Mn2Ga2Se5, 2D form, bilayer, parallel stacking, Se above subsurface Se | rVV10 | density of states within about 0.2 eV of the Fermi level: 0.284 states/eV per atom | largest spin moment on one atom: 4.262 μB | binding energy of the two layers: 0.348 J/m²
Hf4InGaC2 (space group R-3m), 1 + 1 superlattice | rMS-RPBEl (remark: doubtful: it includes the strain energy of another functional's geometry) | formation energy: -0.77 eV/atom
Cs3CuAgI (space group Pmma), superlattice period 2 + 2 | r2SCAN0 | calculated band gap: 0.93 eV
tetragonal BaO2 (space group I4/mmm) | TPSS | calculated band gap: 2.39 eV
TaNbTe4 (space group P3m1), 4 + 4 superlattice | r2SCAN+D3(BJ)-ATM (remark: doubtful: it includes the strain energy of another functional's geometry) | formation energy: -0.46 eV/atom
Ir3Co (space group I4/mmm) | MACE-MPA-0 (machine-learned potential) | volume: 13.7 Å³/atom
Co2ZrGe2 (space group I4/mmm) | MACE-MPA-0 (machine-learned potential) | formation energy: -0.49 eV/atom
omega-phase Ti | r²SCAN | volume: 17.0 Å³/atom [measured: Ti (P63/mmc): volume = 17.66 Å³/atom (diffraction)]
TlAgS (space group P4/nmm) | r²SCAN | electron effective mass: 0.20 m_e
CeAuGe (space group P63mc) | r²SCAN | magnetic moment: 0.33 μB/atom
Ca2LuGeN (space group P4/mmm) | HSE06 | calculated band gap: 0.00 eV
Ta2Nb2FePt (space group Cmmm), 2 + 2 superlattice | r²SCAN | density of states within about 0.4 eV of the Fermi level: 0.958 states/eV per atom
VPdPt (space group Pmmn), superlattice period 2 + 2 | PET-MAD-S 1.6 (machine-learned potential) | shear modulus (Hill average): 88.22 GPa | Young's modulus (Hill average): 231.2 GPa | Poisson's ratio (Hill average): 0.310 | longitudinal speed of sound in a polycrystal: 4.843 km/s | transverse speed of sound in a polycrystal: 2.540 km/s | elastic Debye temperature: 348.7 K
YAuO2 (space group P63/mmc) | GGA-PBEsol | formation energy: -2.31 eV/atom
NbMoW6 (space group Pmmm), 1 + 1 superlattice | HSE06 | formation energy: -0.04 eV/atom
ordered Ta0.5Nb0.5Pd3 (space group P21/m), superlattice period 2 + 2 | GGA-PBEsol | formation energy: -0.48 eV/atom
Co4Ag2AlSn (space group P4/mmm), 2 + 2 superlattice | GGA-PBEsol | density of states within about 0.4 eV of the Fermi level: 1.017 states/eV per atom | spin polarisation near the Fermi level: -46.89 % | largest spin moment on one atom: 0.874 μB | magnetocrystalline anisotropy (positive for an easy axis): -0.059 meV/atom | magnetocrystalline anisotropy per volume (positive for an easy axis): -0.717 MJ/m³ | orbital moment of the most magnetic element: 0.044 μB
Ba2AuAs (space group Fm-3m) | SevenNet-0 (machine-learned potential) | formation energy: -0.97 eV/atom
LaRuGe (space group P4/nmm) | LDA (remark: doubtful: it includes the strain energy of another functional's geometry) | formation energy: -0.67 eV/atom
Sn2Sb2O4ICl (space group Amm2) | HSE06 | formation energy: -1.09 eV/atom
CrW3 (space group Immm) | AM05 | density of states within about 0.4 eV of the Fermi level: 0.607 states/eV per atom
Zr2C (space group P-3m1) | GGA-PBEsol | formation energy: -0.65 eV/atom
PtPdGe (space group P4/nmm) | r²SCAN | formation energy: -0.47 eV/atom
Ag2SnAsP (space group P2/m), superlattice period 1 + 1 | MS2 | calculated band gap: 0.00 eV